According to r2SCAN, BVSe$_4$ (Cmmm, No. 65) (at 15 GPa) has a density of states within about 0.2 eV of the Fermi energy of 0.377 states/eV per atom, a spin polarisation near the Fermi level of 49.90 % and a maximum local spin moment of 0.670 μ_B.
According to PBE, ordered Ga$_{0.5}$Al$_{0.5}$N (P3m1, No. 156) (-2.4% biaxial strain in the (0001) plane) has a lattice parameter a of 3.095 Å, a lattice constant c of 5.200 Å, a mass density of 4.799 g/cc, a mean nearest-neighbor separation of 1.901 Å, a minimum first-shell coordination distance d$_{min}$ of Al of 1.889 Å and a maximum distance from Al to its first-shell neighbors of 1.899 Å.
At the PBEsol+D3(BJ) level, ordered Cd$_{0.5}$Mg$_{0.5}$Te (P3m1, No. 156) shows an average volume per atom of 32.5 Å³/atom.
According to RPBE, tetragonal calcium manganite has a magnetic moment per atom of 0.00 μB per atom.
At the PBE level, ordered LiCl$_{0.2}$Br$_{0.8}$ (I4/mmm, No. 139) (remark: without LO-TO splitting) shows a highest optical phonon frequency at Γ of 343 cm-1.
According to Stillinger-Weber (force field), CdTe (P6422) has an average volume per atom of 32.1 Å³/atom. As measured, CdTe (F-43m) has a volume of 34.01 Å³/atom (diffraction).
At the PET-OMat-S (machine-learned potential) level, zinc blende aluminum phosphide (F-43m, No. 216) (-1% biaxial strain in the (001) plane) shows an average volume per atom of 20.7 Å³/atom.
According to CHGNet 0.3.0 (machine-learned potential), cassiterite (tin dioxide) has an elastic stiffness coefficient c$_{44}$ of 54.10 GPa and a ν$_H$ of 0.334. When it is measured, the C44 is 103.1 GPa (cassiterite (rutile structure), 298 K) and the Poisson's ratio is 0.291 (polycrystal, 293 K).
At the LDA level, ordered GaSb$_{0.4}$As$_{0.6}$ (I-4m2, No. 119) shows a mass density of 5.574 g/cc, a mean nearest-neighbor separation of 2.487 Å, a lattice parameter a of 4.105 Å, a lattice constant c of 28.88 Å and a mean Sb-site bond distance (CN = 4) of 2.584 Å.
At the PBEsol level, ordered Sn$_{0.25}$Ge$_{0.75}$S (C2/m, No. 12) shows an average volume per atom of 20.1 Å³/atom.
According to PBE, HfNb$_2$C$_3$ (C2/m, No. 12) (C2/m order with 39% unlike pairs) has a density of states within about 0.4 eV of the Fermi energy of 0.310 states/eV per atom and an energy relative to the C2/m ordering with 44% unlike pairs of 4.404 meV per atom.
At the PET-OMAD-S+D3(BJ) (machine-learned potential) level, Bi$_3$AlO$_6$ (R3, No. 146) (-3% biaxial strain in the (0001) plane) shows an average volume per atom of 13.4 Å³/atom.